Formula & Symmetry & System & experimental value & Theory & Remark & VBM depth below vacuum [eV] \\
\hline
Pt$_3$TiTeSe$_7$ & #8 & 2D form, layer count 2 & - & rev-vdW-DF2 & doubtful & 5.48 \\
Ba$_2$NH & #164 & (11$\bar{2}$0) surface plane, 5.8 Å thick film & - & LDA & - & 2.26 \\
tetragonal YOCl & - & (100) surface plane, 3.9 Å thick film & - & optB88-vdW & - & 7.38 \\
LaTaO$_4$ & #88 & (101) surface plane, 9.7 Å thick film & - & HSE & - & 6.26 \\
ordered MgSe$_{0.5}$Te$_{0.5}$ & #160 & (11$\bar{2}$0) surface plane, 10.9 Å thick film & - & GGA-PBEsol & - & 5.78 \\
ordered Mg$_{0.25}$Hg$_{0.75}$Se$_{0.25}$Te$_{0.75}$ & #160 & (11$\bar{2}$0) surface plane, 4.5 Å thick film & - & r²SCAN & - & 5.50 \\
TiSiO$_4$ & #113 & (100) surface plane, 4.4 Å thick film & - & r²SCAN & - & 8.36 \\
GeS & P3m1 & sheet, 1 layer & GeS (orthorhombic (GeS-type, Pnma)): ionisation energy 5.7 eV (photoemission) & LDA & doubtful & 6.72 \\